DFT results

| Formula | Symmetry | System | Functional | Result | experiment |
|---|---|---|---|---|---|
| Ba2O6TiZr | P4/mmm, no. 123 | - | DFT-PBE | hole mass (harmonic mean over directions) 1.155 m_e | - |
| BaO6PbSn2 | Fm-3m, no. 225 | - | HSE06@PBE | calculated band gap 2.39 eV | - |
| AlInN3Y | Cm, no. 8 | - | HSE06@PBE | calculated band gap 2.24 eV | - |
| Al3B5C | Amm2 | -1.5% biaxial strain in the (001) plane | DFT-PBE | volume 8.5 Å³/atom | - |
| kyanite (Al2O5Si) | - | +1% uniaxial strain along [001] | DFT-PBE | lattice constant a 5.621 Å; lattice constant b 7.196 Å; lattice constant c 8.014 Å; density 3.529 g/cm³; mean distance to the nearest neighbour 1.737 Å; shortest distance from O to its first shell of neighbours 1.638 Å | Al2O5Si (P-1): a = 7.126, b = 7.852, c = 5.572 Å (single crystal, single-crystal X-ray diffraction, on the paper's own axes); unstrained Al2O5Si (kyanite, P-1): density 3.68 g/cm³ (single crystal) |
| MgO2Zn | Cmmm, no. 65 | - | DFT-PBE | elastic Debye temperature 432.0 K | - |
| Cd2STe | P3m1, no. 156 | -1% uniaxial strain along [11-20] | PET-OMAD-S+D3(BJ) (machine-learned potential) | volume 28.1 Å³/atom | - |
| Hg2STe | R3m | +0.75% uniaxial strain along [11-20] | optB88-vdW | density of states within about 0.2 eV of the Fermi level 0.088 states/eV per atom; energy relative to the unstrained cell 0.141 meV/atom; uniaxial stress, positive in tension 0.209 GPa | - |
| Hf3ZrO8 | P-4m2 | -1.5% biaxial strain in the (100) plane | DFT-PBE | energy relative to the unstrained cell 4.664 meV/atom; mean in-plane stress, positive in tension -4.312 GPa | - |
| Li3SbS4 (lithium tetrathioantimonate) | P-43m, no. 215 | - | MACE-MPA-0+D3(BJ) (machine-learned potential) | longitudinal speed of sound in a polycrystal 3.064 km/s; transverse speed of sound in a polycrystal 1.886 km/s; elastic Debye temperature 206.9 K | - |
| AgCuBr2 | P3m1 | - | DFT-PBEsol | bulk modulus 43 GPa | - |
| HfZr3Se8 | I-42m | - | SevenNet-0 (machine-learned potential) | volume 23.8 Å³/atom | - |